1. sodium iron arsenide (NaFeAs) (P4/nmm): DFT-PBEsol average volume per atom 17.1 Å³/atom
2. beta-iron monoboride (Pnma), +0.8% equibiaxial strain in (001): PET-OMat-S (machine-learned potential) average volume per atom 8.0 Å³/atom; vs measured: unstrained FeB (Pnma): volume = 8.23 Å³/atom (300 K, diffraction)
3. niobium nitride Nb5N6 (P63/mcm), +3.6% axial strain in the [11-20] direction: DFT-PBEsol c 10.23 Å, volumetric mass density 7.471 g/cc, mean nearest-neighbour distance 2.133 Å, shortest bond length from Nb to its first coordination sphere 2.115 Å, longest Nb bond length in the first coordination shell 2.209 Å, average lateral strain -0.859 %; vs measured: unstrained Nb5N6 (P63/mcm): a = 5.193, c = 10.38 Å (diffraction)
4. Zr2STe3 (P-3m1): PET-OMAD-S (machine-learned potential) (remark: doubtful: it includes the strain energy of another functional's geometry) ΔE_f -0.94 eV/atom
5. yttrium scandium indium nitride YSc4In3N8 (Pm): MACE-MPA-0 (machine-learned potential) ΔE_f -1.06 eV/atom
6. Li3V2CrO6 (C2/m): DFT-r2SCAN magnetization M 0.00 Bohr magnetons per atom
7. SiSI2 (C2/m), -3% axial strain in the [010] direction: rVV10 calculated E_g 0.00 eV
8. B2NP (P-6m2): rVV10 average volume per atom 12.7 Å³/atom
9. calcium tin oxide CaSn2O3 (P4/nmm): rev-vdW-DF2 calculated E_g 1.41 eV
10. monoclinic tungsten diphosphide, -2% equibiaxial strain in (100): DFT-PBEsol longest P bond length in the first coordination shell 2.764 Å, ε_⊥ (normal to the (100) plane) 1.322 %
11. AlTi4SiC2 (Pm), P = 20 GPa: DFT-PBEsol N(E) within ~0.2 eV of E_F 0.388 states/eV per atom
12. cadmium zinc telluride Cd2ZnTe3 (Cm): DFT-PBE ΔE_f -0.45 eV/atom
13. stannic chloride (SnCl4) (P2/c): DFT (LDA) calculated E_g 1.91 eV
14. platinum nickel silicide Pt5NiSi3 (Amm2): rSCAN (remark: doubtful: it includes the strain energy of another functional's geometry) ΔE_f -0.61 eV/atom
15. Ca2Br3I (P-6m2), in the unit cell of Cd2Br3I: DFT (LDA) mean nearest-neighbour distance 2.669 Å, average distance from the Ca site to its 5 nearest neighbors 2.700 Å
16. iridium platinum nickel silicide IrPt2NiSi4 (Pm), +0.75% equibiaxial strain in (100): MACE-MPA-0 (machine-learned potential) average volume per atom 14.5 Å³/atom